Simulation summary

When C2H7N3S2 (space group P-1) (at 2 GPa) is calculated with r²SCAN+rVV10, the cell volume per atom is 8.9 Å³/atom.
We ran BEEF-vdW on Cd5HgS4Te2 (space group P3m1, trigonal) and found that its cell volume per atom is 30.1 Å³/atom.
When Pt5Rh (space group P4/mmm, tetragonal) (ε_biax = +1.5% in the (001) plane) is calculated with DFT (PBEsol), the cell volume per atom is 14.9 Å³/atom.
When CuAg2AsS4 (space group Fmm2, orthorhombic) is calculated with DFT (r2SCAN), the cell volume per atom is 20.9 Å³/atom.
When Zn4S3Se (space group Amm2) is calculated with rev-vdW-DF2, the cell volume per atom is 19.4 Å³/atom.
When PtCu3 (space group Pm-3m) is calculated with MEAM (force field), the cell volume per atom is 12.7 Å³/atom.
When Ni5Mn (space group P-62m, hexagonal) (ε_biax = -2.25% in the (0001) plane) is calculated with MACE-MPA-0 (machine-learned potential), the cell volume per atom is 10.8 Å³/atom.
When Ni3VSe4 (space group P-42m, tetragonal) is calculated with DFT (r2SCAN), the cell volume per atom is 19.2 Å³/atom.
We ran hybrid DFT (HSE06) on Zn3Hg2S2Se3 (space group Imm2, orthorhombic) and found that its cell volume per atom is 24.1 Å³/atom.
We ran DFT (r2SCAN) on HgCd4Se2Te3 (space group R3m, rhombohedral) and found that its cell volume per atom is 32.7 Å³/atom.
We ran DFT (r2SCAN) on ordered Cd0.5Zn0.5Te (space group P4/mmm, tetragonal) and found that its cell volume per atom is 25.9 Å³/atom.
When Mn4Ir3PtSn4 (space group P-43m) (spins parallel) is calculated with DFT (PBEsol), the cell volume per atom is 18.7 Å³/atom.
When InNiPtMg (space group F-43m, cubic) is calculated with optB88-vdW, the cell volume per atom is 16.3 Å³/atom.
When unstrained CdErCsTe3 (Cmcm) is measured, the volume is 36.59 Å³/atom (293 K, diffraction). We ran DFT (PBEsol) on CdErCsTe3 (space group Cmcm, orthorhombic) (+1.5% [001] uniaxial strain) and found that its cell volume per atom is 36.3 Å³/atom.
When CuMnSc2Si4 (space group Amm2, orthorhombic) is calculated with DFT (PBEsol), the cell volume per atom is 15.0 Å³/atom.
We ran DFT (r2SCAN) on Lu2MgB6 (space group P63/mmc, hexagonal) and found that its cell volume per atom is 10.7 Å³/atom.
We ran DFT (r2SCAN) on Sn2C5Si (space group Pmm2, orthorhombic) and found that its cell volume per atom is 13.0 Å³/atom.
We ran DFT (PBEsol) on AlRu2Ti3 (space group P4/mmm, tetragonal) and found that its cell volume per atom is 14.6 Å³/atom.
As measured, C14H14I6Sn (Cc) has a volume of 16.88 Å³/atom (300 K, diffraction). When C14H14I6Sn (space group Cc) is calculated with DFT (r2SCAN), the cell volume per atom is 17.4 Å³/atom.
When Rb2TeBr2Cl2I2 (space group C2/m, monoclinic) (-1.5% [010] uniaxial strain) is calculated with DFT (r2SCAN), the cell volume per atom is 37.5 Å³/atom.
When B5N3PAs (space group Imm2, orthorhombic) is calculated with DFT (r2SCAN), the cell volume per atom is 8.3 Å³/atom.
We ran hybrid DFT (HSE06) on ZnAg2SiSSe3 (space group Cm, monoclinic) (Cm atomic arrangement with 67% mixed pairs) and found that its cell volume per atom is 23.5 Å³/atom.
We ran HISS on MnScGe (space group P4/nmm, tetragonal) and found that its cell volume per atom is 18.4 Å³/atom.
When nickel selenite (space group Pnma, orthorhombic) (ε_biax = -3% in the (001) plane) is calculated with hybrid DFT (HSE06) (remark: not the ground state), the cell volume per atom is 10.6 Å³/atom.